DFT results

| compound | symmetry | case | measured | functional | remark | result |
|---|---|---|---|---|---|---|
| Sr2CaO3 | No. 164 | - | - | PET-OMAD-S (machine-learned potential) | without LO-TO splitting | maximum zone-center phonon frequency (no LO-TO splitting) 458 cm^-1 |
| SnGe3S4 | No. 6 | +2.4% biaxial strain in the (001) plane, other dimensions held | Ge0.75Sn0.25S (Pnma): smallest direct gap = 1.43 eV (nanostructure, diffuse reflectance) | rVV10 | - | calculated min. direct gap 1.331 eV |
| YScIn2N4 | No. 99 | - | - | HISS | - | atomic volume 12.6 A^3/atom |
| VRuSi | I4mm | - | - | PBEsol | - | lowest Γ-point phonon frequency excluding acoustic modes (imaginary reported as negative) 239.4 cm^-1; basal-plane ρe-ph at room temperature 23.16 micro-ohm cm; e-ph resistivity at room temperature (I ∥ c) 27.29 micro-ohm cm; electron-phonon coupling strength λ 0.458; electron mean free path at room temperature 5.866 nm |